Computed values

At the PBE+D3(BJ) level, orthorhombic Cd3O8Sn5 (Imm2) (remark: doubtful: the gap is so narrow that the bands may be inverted) shows an orientationally averaged effective hole mass (harmonic average) of 0.462 m_0.

According to DFT (r2SCAN), monoclinic LuO9Ta3 (P21/m) (under biaxial strain of -0.75% in the (100) plane) has a unit-cell edge length a of 5.232 Å, a b lattice parameter of 7.366 Å, a c of 8.168 Å, a density of 9.102 g/cc, a mean nearest-neighbour distance of 1.956 Å and a shortest Lu–neighbor distance in the first coordination shell of 2.277 Å.

According to MACE-MPA-0 (machine-learned potential), orthorhombic O8SiSnW2 (Imm2) has a bulk elastic modulus of 204 GPa.

Experimentally, BrCs (Pm-3m) has a highest zone-centre phonon of 76.39 cm⁻¹ (measured phonon dispersion). At the MACE-MPA-0 (machine-learned potential) level, rock-salt BrCs (remark: without LO-TO splitting) shows a highest-frequency Γ mode without LO–TO splitting of 72 cm⁻¹.